- rhombohedral KCd$_2$Zn$_2$P$_3$ in #166, temperature: 300: Boltzmann equation in PET-MAD, on a structure that the potential relaxed and DFT didn't average phonon thermal conductivity at 300 K from Boltzmann transport with an ML potential 2.34 W/mK, lattice thermal conductivity along the most conductive direction at 300 K from the Boltzmann transport equation with a machine-learned potential 3.05 W/mK, phonon thermal conductivity κ$_{ph}$ in the direction where it is lowest, from the Boltzmann equation with an ML potential at 300 K 0.91 W/mK, κ$_{ph}$ anisotropy ratio (max/min, 300 K, MLFF + BTE) 3.37, κ$_L$,avg (300 K, isotopically pure, BTE, MLIP) 2.39 W/mK, mean relative phonon linewidth at 300 K (BTE, machine-learning potential) 3.8 %
- tetragonal Rb$_2$Cu$_2$ZrTe$_4$ in #132, temperature: 300: Boltzmann equation in PET-MAD, on a structure that the potential relaxed and DFT didn't average phonon thermal conductivity at 300 K from Boltzmann transport with an ML potential 1.03 W/mK, lattice thermal conductivity along the most conductive direction at 300 K from the Boltzmann transport equation with a machine-learned potential 1.23 W/mK, phonon thermal conductivity κ$_{ph}$ in the direction where it is lowest, from the Boltzmann equation with an ML potential at 300 K 0.63 W/mK, κ$_{ph}$ anisotropy ratio (max/min, 300 K, MLFF + BTE) 1.95, κ$_L$,avg (300 K, isotopically pure, BTE, MLIP) 1.04 W/mK, mean relative phonon linewidth at 300 K (BTE, machine-learning potential) 3.0 %
- trigonal BaZn$_2$N$_2$ in #164, temperature: 300: Boltzmann equation in PET-MAD, on a structure that the potential relaxed and DFT didn't average phonon thermal conductivity at 300 K from Boltzmann transport with an ML potential 3.84 W/mK, lattice thermal conductivity along the most conductive direction at 300 K from the Boltzmann transport equation with a machine-learned potential 3.89 W/mK, phonon thermal conductivity κ$_{ph}$ in the direction where it is lowest, from the Boltzmann equation with an ML potential at 300 K 3.75 W/mK, κ$_{ph}$ anisotropy ratio (max/min, 300 K, MLFF + BTE) 1.04, κ$_L$,avg (300 K, isotopically pure, BTE, MLIP) 3.88 W/mK, mean relative phonon linewidth at 300 K (BTE, machine-learning potential) 4.8 %
- orthorhombic magnesium fluoride in #60, temperature: 300: Boltzmann equation in PET-MAD (on a structure that the potential relaxed and DFT didn't) average phonon thermal conductivity at 300 K from Boltzmann transport with an ML potential 15.30 W/mK, lattice thermal conductivity along the most conductive direction at 300 K from the Boltzmann transport equation with a machine-learned potential 17.70 W/mK, phonon thermal conductivity κ$_{ph}$ in the direction where it is lowest, from the Boltzmann equation with an ML potential at 300 K 12.9 W/mK, κ$_{ph}$ anisotropy ratio (max/min, 300 K, MLFF + BTE) 1.37, κ$_L$,avg (300 K, isotopically pure, BTE, MLIP) 15.50 W/mK, mean relative phonon linewidth at 300 K (BTE, machine-learning potential) 1.1 % [measured: MgF2 (P42/mnm): thermal conductivity = 15 W/(m K) (293 K)]
- tetragonal lanthanum oxyselenide in #139, temperature: 300: Boltzmann equation in PET-MAD (on a structure that the potential relaxed and DFT didn't) average phonon thermal conductivity at 300 K from Boltzmann transport with an ML potential 8.70 W/mK, lattice thermal conductivity along the most conductive direction at 300 K from the Boltzmann transport equation with a machine-learned potential 11.20 W/mK, phonon thermal conductivity κ$_{ph}$ in the direction where it is lowest, from the Boltzmann equation with an ML potential at 300 K 3.70 W/mK, κ$_{ph}$ anisotropy ratio (max/min, 300 K, MLFF + BTE) 3.03, κ$_L$,avg (300 K, isotopically pure, BTE, MLIP) 8.80 W/mK, mean relative phonon linewidth at 300 K (BTE, machine-learning potential) 1.5 %
- trigonal BaInSnP$_2$ in #164, temperature: 300: Boltzmann equation in PET-MAD, on a structure that the potential relaxed and DFT didn't average phonon thermal conductivity at 300 K from Boltzmann transport with an ML potential 5.53 W/mK, lattice thermal conductivity along the most conductive direction at 300 K from the Boltzmann transport equation with a machine-learned potential 6.92 W/mK, phonon thermal conductivity κ$_{ph}$ in the direction where it is lowest, from the Boltzmann equation with an ML potential at 300 K 2.76 W/mK, κ$_{ph}$ anisotropy ratio (max/min, 300 K, MLFF + BTE) 2.50, κ$_L$,avg (300 K, isotopically pure, BTE, MLIP) 5.79 W/mK, mean relative phonon linewidth at 300 K (BTE, machine-learning potential) 0.9 %
- monoclinic BaSc$_2$S$_4$ in #10, temperature: 300: Boltzmann equation in PET-MAD, on a structure that the potential relaxed and DFT didn't average phonon thermal conductivity at 300 K from Boltzmann transport with an ML potential 3.94 W/mK, lattice thermal conductivity along the most conductive direction at 300 K from the Boltzmann transport equation with a machine-learned potential 5.19 W/mK, phonon thermal conductivity κ$_{ph}$ in the direction where it is lowest, from the Boltzmann equation with an ML potential at 300 K 2.70 W/mK, κ$_{ph}$ anisotropy ratio (max/min, 300 K, MLFF + BTE) 1.92, κ$_L$,avg (300 K, isotopically pure, BTE, MLIP) 3.95 W/mK, mean relative phonon linewidth at 300 K (BTE, machine-learning potential) 1.8 %
- monoclinic K$_3$CuAg$_2$P$_2$ in #12, temperature: 300: Boltzmann equation in PET-MAD, on a structure that the potential relaxed and DFT didn't average phonon thermal conductivity at 300 K from Boltzmann transport with an ML potential 0.85 W/mK, lattice thermal conductivity along the most conductive direction at 300 K from the Boltzmann transport equation with a machine-learned potential 0.87 W/mK, phonon thermal conductivity κ$_{ph}$ in the direction where it is lowest, from the Boltzmann equation with an ML potential at 300 K 0.81 W/mK, κ$_{ph}$ anisotropy ratio (max/min, 300 K, MLFF + BTE) 1.08, κ$_L$,avg (300 K, isotopically pure, BTE, MLIP) 0.85 W/mK, mean relative phonon linewidth at 300 K (BTE, machine-learning potential) 4.3 %
- RaTe3 in P-421m, temperature: 300: Boltzmann equation in PET-MAD, on a structure that the potential relaxed and DFT didn't average phonon thermal conductivity at 300 K from Boltzmann transport with an ML potential 0.41 W/mK, lattice thermal conductivity along the most conductive direction at 300 K from the Boltzmann transport equation with a machine-learned potential 0.42 W/mK, phonon thermal conductivity κ$_{ph}$ in the direction where it is lowest, from the Boltzmann equation with an ML potential at 300 K 0.41 W/mK, κ$_{ph}$ anisotropy ratio (max/min, 300 K, MLFF + BTE) 1.02, κ$_L$,avg (300 K, isotopically pure, BTE, MLIP) 0.41 W/mK, mean relative phonon linewidth at 300 K (BTE, machine-learning potential) 5.0 %
- triclinic Cs$_5$TaCu$_2$P$_4$ in #2, temperature: 300: Boltzmann equation in PET-MAD, on a structure that the potential relaxed and DFT didn't average phonon thermal conductivity at 300 K from Boltzmann transport with an ML potential 0.35 W/mK, lattice thermal conductivity along the most conductive direction at 300 K from the Boltzmann transport equation with a machine-learned potential 0.45 W/mK, phonon thermal conductivity κ$_{ph}$ in the direction where it is lowest, from the Boltzmann equation with an ML potential at 300 K 0.27 W/mK, κ$_{ph}$ anisotropy ratio (max/min, 300 K, MLFF + BTE) 1.71, κ$_L$,avg (300 K, isotopically pure, BTE, MLIP) 0.35 W/mK, mean relative phonon linewidth at 300 K (BTE, machine-learning potential) 4.5 %
- tetragonal In$_2$Se$_5$ in #87, temperature: 300: Boltzmann equation in PET-MAD, on a structure that the potential relaxed and DFT didn't average phonon thermal conductivity at 300 K from Boltzmann transport with an ML potential 1.94 W/mK, lattice thermal conductivity along the most conductive direction at 300 K from the Boltzmann transport equation with a machine-learned potential 2.53 W/mK, phonon thermal conductivity κ$_{ph}$ in the direction where it is lowest, from the Boltzmann equation with an ML potential at 300 K 1.64 W/mK, κ$_{ph}$ anisotropy ratio (max/min, 300 K, MLFF + BTE) 1.54, κ$_L$,avg (300 K, isotopically pure, BTE, MLIP) 1.95 W/mK, mean relative phonon linewidth at 300 K (BTE, machine-learning potential) 3.6 %
- tetragonal cadmium fluoride in #136, temperature: 300: Boltzmann equation in PET-MAD (on a structure that the potential relaxed and DFT didn't) average phonon thermal conductivity at 300 K from Boltzmann transport with an ML potential 2.87 W/mK [measured: CdF2 (Fm-3m): thermal conductivity = 4.3 W/(m K) (300 K)]
- orthorhombic Fr$_3$AgSi$_4$ in #59, temperature: 300: Boltzmann equation in PET-MAD, on a structure that the potential relaxed and DFT didn't average phonon thermal conductivity at 300 K from Boltzmann transport with an ML potential 0.48 W/mK, lattice thermal conductivity along the most conductive direction at 300 K from the Boltzmann transport equation with a machine-learned potential 0.84 W/mK, phonon thermal conductivity κ$_{ph}$ in the direction where it is lowest, from the Boltzmann equation with an ML potential at 300 K 0.21 W/mK, κ$_{ph}$ anisotropy ratio (max/min, 300 K, MLFF + BTE) 3.96, κ$_L$,avg (300 K, isotopically pure, BTE, MLIP) 0.48 W/mK, mean relative phonon linewidth at 300 K (BTE, machine-learning potential) 4.5 %
- trigonal La$_2$Th$_3$O$_9$ in #164, temperature: 300: Boltzmann equation in PET-MAD, on a structure that the potential relaxed and DFT didn't average phonon thermal conductivity at 300 K from Boltzmann transport with an ML potential 4.06 W/mK, lattice thermal conductivity along the most conductive direction at 300 K from the Boltzmann transport equation with a machine-learned potential 4.58 W/mK, phonon thermal conductivity κ$_{ph}$ in the direction where it is lowest, from the Boltzmann equation with an ML potential at 300 K 3.03 W/mK, κ$_{ph}$ anisotropy ratio (max/min, 300 K, MLFF + BTE) 1.51, κ$_L$,avg (300 K, isotopically pure, BTE, MLIP) 4.06 W/mK, mean relative phonon linewidth at 300 K (BTE, machine-learning potential) 3.3 %
- CsGaO2 in I-42d, temperature: 300: Boltzmann equation in PET-MAD, on a structure that the potential relaxed and DFT didn't average phonon thermal conductivity at 300 K from Boltzmann transport with an ML potential 1.49 W/mK, lattice thermal conductivity along the most conductive direction at 300 K from the Boltzmann transport equation with a machine-learned potential 1.68 W/mK, phonon thermal conductivity κ$_{ph}$ in the direction where it is lowest, from the Boltzmann equation with an ML potential at 300 K 1.13 W/mK, κ$_{ph}$ anisotropy ratio (max/min, 300 K, MLFF + BTE) 1.49, κ$_L$,avg (300 K, isotopically pure, BTE, MLIP) 1.49 W/mK, mean relative phonon linewidth at 300 K (BTE, machine-learning potential) 7.1 %
- SrSiP2O8 in P-3, temperature: 300: Boltzmann equation in PET-MAD (on a structure that the potential relaxed and DFT didn't) average phonon thermal conductivity at 300 K from Boltzmann transport with an ML potential 4.30 W/mK, lattice thermal conductivity along the most conductive direction at 300 K from the Boltzmann transport equation with a machine-learned potential 5.40 W/mK, phonon thermal conductivity κ$_{ph}$ in the direction where it is lowest, from the Boltzmann equation with an ML potential at 300 K 2.00 W/mK, κ$_{ph}$ anisotropy ratio (max/min, 300 K, MLFF + BTE) 2.74, κ$_L$,avg (300 K, isotopically pure, BTE, MLIP) 4.30 W/mK, mean relative phonon linewidth at 300 K (BTE, machine-learning potential) 2.7 %
- BaCd2P2 in P-3m1, temperature: 300: Boltzmann equation in PET-MAD, on a structure that the potential relaxed and DFT didn't average phonon thermal conductivity at 300 K from Boltzmann transport with an ML potential 5.47 W/mK, lattice thermal conductivity along the most conductive direction at 300 K from the Boltzmann transport equation with a machine-learned potential 5.91 W/mK, phonon thermal conductivity κ$_{ph}$ in the direction where it is lowest, from the Boltzmann equation with an ML potential at 300 K 4.58 W/mK, κ$_{ph}$ anisotropy ratio (max/min, 300 K, MLFF + BTE) 1.29, κ$_L$,avg (300 K, isotopically pure, BTE, MLIP) 5.70 W/mK, mean relative phonon linewidth at 300 K (BTE, machine-learning potential) 1.2 %
- Na2SrHgSb2 in Pmc21, temperature: 300: Boltzmann equation in PET-MAD, on a structure that the potential relaxed and DFT didn't average phonon thermal conductivity at 300 K from Boltzmann transport with an ML potential 0.39 W/mK, lattice thermal conductivity along the most conductive direction at 300 K from the Boltzmann transport equation with a machine-learned potential 0.47 W/mK, phonon thermal conductivity κ$_{ph}$ in the direction where it is lowest, from the Boltzmann equation with an ML potential at 300 K 0.32 W/mK, κ$_{ph}$ anisotropy ratio (max/min, 300 K, MLFF + BTE) 1.49, κ$_L$,avg (300 K, isotopically pure, BTE, MLIP) 0.39 W/mK, mean relative phonon linewidth at 300 K (BTE, machine-learning potential) 7.1 %
- beta-SbO2 in C2/c, temperature: 300: Boltzmann equation in PET-MAD, on a structure that the potential relaxed and DFT didn't average phonon thermal conductivity at 300 K from Boltzmann transport with an ML potential 8.89 W/mK, lattice thermal conductivity along the most conductive direction at 300 K from the Boltzmann transport equation with a machine-learned potential 11.83 W/mK, phonon thermal conductivity κ$_{ph}$ in the direction where it is lowest, from the Boltzmann equation with an ML potential at 300 K 7.32 W/mK, κ$_{ph}$ anisotropy ratio (max/min, 300 K, MLFF + BTE) 1.62, κ$_L$,avg (300 K, isotopically pure, BTE, MLIP) 8.92 W/mK, mean relative phonon linewidth at 300 K (BTE, machine-learning potential) 1.5 %
- orthorhombic Sr$_2$SnSe$_4$ in #40, temperature: 300: Boltzmann equation in PET-OMAD, on a structure that the potential relaxed and DFT didn't average phonon thermal conductivity at 300 K from Boltzmann transport with an ML potential 0.40 W/mK, lattice thermal conductivity along the most conductive direction at 300 K from the Boltzmann transport equation with a machine-learned potential 0.41 W/mK, phonon thermal conductivity κ$_{ph}$ in the direction where it is lowest, from the Boltzmann equation with an ML potential at 300 K 0.39 W/mK, κ$_{ph}$ anisotropy ratio (max/min, 300 K, MLFF + BTE) 1.06, κ$_L$,avg (300 K, isotopically pure, BTE, MLIP) 0.40 W/mK, mean relative phonon linewidth at 300 K (BTE, machine-learning potential) 5.6 %
- orthorhombic Na$_2$PtS$_2$ in #36, temperature: 300: Boltzmann equation in PET-MAD, on a structure that the potential relaxed and DFT didn't average phonon thermal conductivity at 300 K from Boltzmann transport with an ML potential 2.39 W/mK, lattice thermal conductivity along the most conductive direction at 300 K from the Boltzmann transport equation with a machine-learned potential 5.43 W/mK, phonon thermal conductivity κ$_{ph}$ in the direction where it is lowest, from the Boltzmann equation with an ML potential at 300 K 0.76 W/mK, κ$_{ph}$ anisotropy ratio (max/min, 300 K, MLFF + BTE) 7.18, κ$_L$,avg (300 K, isotopically pure, BTE, MLIP) 2.40 W/mK, mean relative phonon linewidth at 300 K (BTE, machine-learning potential) 3.9 %
- rhombohedral LiTm$_2$PS$_2$ in #160, temperature: 300: Boltzmann equation in PET-OMat, on a structure that the potential relaxed and DFT didn't average phonon thermal conductivity at 300 K from Boltzmann transport with an ML potential 6.44 W/mK, lattice thermal conductivity along the most conductive direction at 300 K from the Boltzmann transport equation with a machine-learned potential 8.40 W/mK, phonon thermal conductivity κ$_{ph}$ in the direction where it is lowest, from the Boltzmann equation with an ML potential at 300 K 2.52 W/mK, κ$_{ph}$ anisotropy ratio (max/min, 300 K, MLFF + BTE) 3.33, κ$_L$,avg (300 K, isotopically pure, BTE, MLIP) 6.46 W/mK, mean relative phonon linewidth at 300 K (BTE, machine-learning potential) 2.1 %
- tetragonal RbCd$_4$P$_3$ in #123, temperature: 300: Boltzmann equation in PET-MAD, on a structure that the potential relaxed and DFT didn't average phonon thermal conductivity at 300 K from Boltzmann transport with an ML potential 1.14 W/mK, lattice thermal conductivity along the most conductive direction at 300 K from the Boltzmann transport equation with a machine-learned potential 1.44 W/mK, phonon thermal conductivity κ$_{ph}$ in the direction where it is lowest, from the Boltzmann equation with an ML potential at 300 K 0.55 W/mK, κ$_{ph}$ anisotropy ratio (max/min, 300 K, MLFF + BTE) 2.61, κ$_L$,avg (300 K, isotopically pure, BTE, MLIP) 1.15 W/mK, mean relative phonon linewidth at 300 K (BTE, machine-learning potential) 6.0 %
- BaHgIn2P2 in R-3m, temperature: 300: Boltzmann equation in PET-MAD, on a structure that the potential relaxed and DFT didn't average phonon thermal conductivity at 300 K from Boltzmann transport with an ML potential 4.85 W/mK, lattice thermal conductivity along the most conductive direction at 300 K from the Boltzmann transport equation with a machine-learned potential 5.69 W/mK, phonon thermal conductivity κ$_{ph}$ in the direction where it is lowest, from the Boltzmann equation with an ML potential at 300 K 4.43 W/mK, κ$_{ph}$ anisotropy ratio (max/min, 300 K, MLFF + BTE) 1.28, κ$_L$,avg (300 K, isotopically pure, BTE, MLIP) 4.89 W/mK, mean relative phonon linewidth at 300 K (BTE, machine-learning potential) 1.4 %
- La2O2Te in I4/mmm, temperature: 300: Boltzmann equation in PET-MAD, on a structure that the potential relaxed and DFT didn't average phonon thermal conductivity at 300 K from Boltzmann transport with an ML potential 9.12 W/mK, lattice thermal conductivity along the most conductive direction at 300 K from the Boltzmann transport equation with a machine-learned potential 11.23 W/mK, phonon thermal conductivity κ$_{ph}$ in the direction where it is lowest, from the Boltzmann equation with an ML potential at 300 K 4.89 W/mK, κ$_{ph}$ anisotropy ratio (max/min, 300 K, MLFF + BTE) 2.30, κ$_L$,avg (300 K, isotopically pure, BTE, MLIP) 9.30 W/mK, mean relative phonon linewidth at 300 K (BTE, machine-learning potential) 1.4 %
- AcBr2F in P21/m, temperature: 300: Boltzmann equation in PET-MAD, on a structure that the potential relaxed and DFT didn't average phonon thermal conductivity at 300 K from Boltzmann transport with an ML potential 1.43 W/mK, lattice thermal conductivity along the most conductive direction at 300 K from the Boltzmann transport equation with a machine-learned potential 1.96 W/mK, phonon thermal conductivity κ$_{ph}$ in the direction where it is lowest, from the Boltzmann equation with an ML potential at 300 K 1.00 W/mK, κ$_{ph}$ anisotropy ratio (max/min, 300 K, MLFF + BTE) 1.96, κ$_L$,avg (300 K, isotopically pure, BTE, MLIP) 1.43 W/mK, mean relative phonon linewidth at 300 K (BTE, machine-learning potential) 2.7 %
- trigonal calcium bismuthide in #164, temperature: 300: Boltzmann equation in PET-OMat (on a structure that the potential relaxed and DFT didn't) average phonon thermal conductivity at 300 K from Boltzmann transport with an ML potential 1.60 W/mK, lattice thermal conductivity along the most conductive direction at 300 K from the Boltzmann transport equation with a machine-learned potential 1.70 W/mK, phonon thermal conductivity κ$_{ph}$ in the direction where it is lowest, from the Boltzmann equation with an ML potential at 300 K 1.50 W/mK, κ$_{ph}$ anisotropy ratio (max/min, 300 K, MLFF + BTE) 1.19, κ$_L$,avg (300 K, isotopically pure, BTE, MLIP) 1.60 W/mK, mean relative phonon linewidth at 300 K (BTE, machine-learning potential) 4.2 %
- LiP4 in C2/m, temperature: 300: Boltzmann equation in PET-MAD, on a structure that the potential relaxed and DFT didn't average phonon thermal conductivity at 300 K from Boltzmann transport with an ML potential 8.93 W/mK, lattice thermal conductivity along the most conductive direction at 300 K from the Boltzmann transport equation with a machine-learned potential 19.50 W/mK, phonon thermal conductivity κ$_{ph}$ in the direction where it is lowest, from the Boltzmann equation with an ML potential at 300 K 2.25 W/mK, κ$_{ph}$ anisotropy ratio (max/min, 300 K, MLFF + BTE) 8.65, κ$_L$,avg (300 K, isotopically pure, BTE, MLIP) 8.97 W/mK, mean relative phonon linewidth at 300 K (BTE, machine-learning potential) 1.9 %
- zircon-type NbBO$_4$, temperature: 300: Boltzmann equation in PET-MAD, on a structure that the potential relaxed and DFT didn't average phonon thermal conductivity at 300 K from Boltzmann transport with an ML potential 34.85 W/mK, lattice thermal conductivity along the most conductive direction at 300 K from the Boltzmann transport equation with a machine-learned potential 43.75 W/mK, phonon thermal conductivity κ$_{ph}$ in the direction where it is lowest, from the Boltzmann equation with an ML potential at 300 K 30.4 W/mK, κ$_{ph}$ anisotropy ratio (max/min, 300 K, MLFF + BTE) 1.44, κ$_L$,avg (300 K, isotopically pure, BTE, MLIP) 35.02 W/mK, mean relative phonon linewidth at 300 K (BTE, machine-learning potential) 0.7 %
- monoclinic Tl$_4$HfSe$_4$ in #12, temperature: 300: Boltzmann equation in PET-MAD, on a structure that the potential relaxed and DFT didn't average phonon thermal conductivity at 300 K from Boltzmann transport with an ML potential 0.69 W/mK, lattice thermal conductivity along the most conductive direction at 300 K from the Boltzmann transport equation with a machine-learned potential 1.11 W/mK, phonon thermal conductivity κ$_{ph}$ in the direction where it is lowest, from the Boltzmann equation with an ML potential at 300 K 0.43 W/mK, κ$_{ph}$ anisotropy ratio (max/min, 300 K, MLFF + BTE) 2.60, κ$_L$,avg (300 K, isotopically pure, BTE, MLIP) 0.69 W/mK, mean relative phonon linewidth at 300 K (BTE, machine-learning potential) 4.1 %
- rhombohedral CsNa$_2$Ag$_3$P$_2$ in #166, temperature: 300: Boltzmann equation in PET-MAD (on a structure that the potential relaxed and DFT didn't) average phonon thermal conductivity at 300 K from Boltzmann transport with an ML potential 0.60 W/mK, lattice thermal conductivity along the most conductive direction at 300 K from the Boltzmann transport equation with a machine-learned potential 0.70 W/mK, phonon thermal conductivity κ$_{ph}$ in the direction where it is lowest, from the Boltzmann equation with an ML potential at 300 K 0.50 W/mK, κ$_{ph}$ anisotropy ratio (max/min, 300 K, MLFF + BTE) 1.39, κ$_L$,avg (300 K, isotopically pure, BTE, MLIP) 0.60 W/mK, mean relative phonon linewidth at 300 K (BTE, machine-learning potential) 6.2 %
- rhombohedral Y$_2$ZnON$_2$ in #166, temperature: 300: Boltzmann equation in PET-MAD, on a structure that the potential relaxed and DFT didn't average phonon thermal conductivity at 300 K from Boltzmann transport with an ML potential 7.35 W/mK, lattice thermal conductivity along the most conductive direction at 300 K from the Boltzmann transport equation with a machine-learned potential 7.47 W/mK, phonon thermal conductivity κ$_{ph}$ in the direction where it is lowest, from the Boltzmann equation with an ML potential at 300 K 7.29 W/mK, κ$_{ph}$ anisotropy ratio (max/min, 300 K, MLFF + BTE) 1.02, κ$_L$,avg (300 K, isotopically pure, BTE, MLIP) 7.44 W/mK, mean relative phonon linewidth at 300 K (BTE, machine-learning potential) 2.0 %